PET-MAD-S 1.6 (machine-learned potential) gives AgInSSe in R3m a volume of 21.2 Å³ per atom. HSE06@PBE gives KLiTaNbO6 in R3 a calculated band gap of 4.39 eV. GFN1-xTB (tight binding) gives In2Ga3AlP6 in C2 a bulk modulus of 72 GPa. PBEsol predicts that ordered InAs0.25Sb0.75 in P-43m has a volume of 33.0 Å³ per atom. r2SCAN predicts that a P-on-S substitution (site 2 of 3) in a sheet of ordered MoS1.5Se0.5 (x_P = 8.33%) (remark: doubtful) has an electron affinity of 5.46 eV. r2SCAN+rVV10 gives the NbMoAs4 (100) surface in C2/m (16.8 Å thick) a work function of 4.84 eV. PBE gives the Ga2AlAsSb2 (11-20) surface in P3m1 (4.2 Å thick) (remark: doubtful: it includes the strain energy of another functional's geometry) a surface energy of 0.41 J/m². PBE+D3(BJ) predicts that a sheet of InGaSeTe in P3m1 (2 layers) has a calculated smallest direct gap of 0.433 eV. PBE predicts that the (11-20) surface of WAlN2 in P3m1 (5.9 Å film) has an ionization potential of 3.72 eV. PBEsol gives neutral O in an interstitial position in ordered Sc0.75Al0.25N in Pm-3m (calculated in a cell of 32 atoms) (remark: doubtful: the moment doesn't fit the electron count, so bands are partly filled on this k-mesh) a net spin moment of the cell of 1.785 μB and a largest spin moment on one atom of 0.325 μB. HSE03 predicts that V2S2SeTe in P3m1 has a largest spin moment on one atom of 1.178 μB. LAK gives HfNbCrN3 in P3m1 (remark: doubtful) a density of states within about 0.4 eV of the Fermi level of 0.147 states/eV per atom. PBE gives the (10-10) surface of wurtzite CuCl in P63mc (9.9 Å film) a mean distance to the nearest neighbour of 2.286 Å, a distance between the film's outermost nuclei of 7.947 Å and a shortest distance between two atoms of 2.264 Å. PBEsol gives the (110) surface of TiMoN in I41md (4.4 Å film) a work function of 3.71 eV. r2SCAN predicts that K substituting for Ba in Ba2ZrTaO6 in Cmmm (1 in 6) has a lattice constant a of 5.852 Å, a lattice constant b of 5.853 Å, a lattice constant c of 8.283 Å, a mean distance from the doped site to its 12 nearest neighbours of 2.958 Å and a change in volume per atom of -0.906 %. PBE gives ordered AlSb0.25As0.75 in P-43m (remark: doubtful: the k-mesh, or the interpolation on it, may be too coarse) a static permittivity of 12.6. r2SCAN+D4 predicts that a Bi-on-Si substitution (6-fold site) in gamma-Si3N4 in Fd-3m (1 out of 12) (remark: doubtful: it includes the strain energy of another functional's geometry) has a substitution energy of 10.43 eV. PBEsol predicts that the LaCu2 (10-11) surface in P6/mmm (13.2 Å thick) has a surface energy of 1.06 J/m². Measurements on SnO2 (rutile, P42/mnm) find a band gap of 3.7 eV. PBE+D3(BJ) gives SnO2 in P3121 a calculated band gap of 1.79 eV. In experiments on undoped ZnCr2Se4 (Fd-3m), the band gap is 1.3 eV (295 K, optical). r2SCAN predicts that a neutral Cr vacancy in ZnCr2Se4 in Fd-3m (calculated in a cell of 28 atoms) has a calculated widest gap near the Fermi level of 0.227 eV and a calculated gap between filled and empty levels of 0.000 eV. PBE+D4 gives ordered BaTe0.25Se0.75 in Pm-3m a longitudinal speed of sound in a polycrystal of 3.555 km/s, a transverse speed of sound in a polycrystal of 2.027 km/s and an elastic Debye temperature of 200.2 K. MACE-MPA-0 (machine-learned potential) predicts that Mg5HgSSe5 in Cm has an energy of formation of -1.10 eV per atom. HSEsol predicts that a neutral S vacancy (next to 3 Al and 1 In) in CuInAl4S8 in R3m (calculated in a cell of 28 atoms) has a calculated widest gap near the Fermi level of 0.675 eV and a calculated gap between filled and empty levels of 0.675 eV. PBEsol gives a Zn-on-Ni substitution in LaNiSi in I41md (1 in every 10, with -1.5% equibiaxial strain parallel to (001) in the ordered crystal's frame) a substitution energy of 0.38 eV. PBEsol+D3(BJ) gives the (110) surface of SrCaPCl in P4/mmm (15.2 Å film) (remark: doubtful: it includes the strain energy of another functional's geometry) a surface energy of 0.56 J/m². PBEsol gives a Br-on-O substitution (4-fold site) in antiferrodistortive SrTiO3 (x_Br = 4.17%) a lattice constant a of 5.607 Å, a lattice constant c of 7.831 Å, a mean distance from the doped site to its 2 nearest neighbours of 2.384 Å and a change in volume per atom of 4.521 %. PBEsol predicts that a neutral Ta vacancy in Li2TaNbO6 in R3 (calculated in a cell of 40 atoms) has a net spin moment of the cell of 5 μB and a largest spin moment on one atom of 1.029 μB. PBE predicts that the (11-20) surface of ScInAlN3 in P3m1 (9.4 Å film) has an ionization potential of 4.51 eV. SevenNet-l3i5 (machine-learned potential) gives a neutral Zn vacancy in MgZnSiO4 in I212121 (28-atom simulation cell, with respect to the elemental phases) a defect formation energy of 6.30 eV. PBEsol0 gives the Li3PS4 (100) surface in I-42m (5.5 Å thick) a calculated smallest direct gap of 4.462 eV. Measurements on TiO2 (rutile, P42/mnm) find a mean surface energy of 2.2 J/m² (surface enthalpy). SCAN gives the (010) surface of TiO2-II in Pbcn (5.6 Å film) (remark: doubtful: it includes the strain energy of another functional's geometry) a surface energy of 1.14 J/m². PBEsol predicts that a N-on-O substitution in B4 ZnO (x_N = 5.56%) has a lattice constant a of 3.231 Å, a lattice constant c of 5.241 Å, a mean distance from the doped site to its 4 nearest neighbours of 1.927 Å and a change in volume per atom of -0.125 %.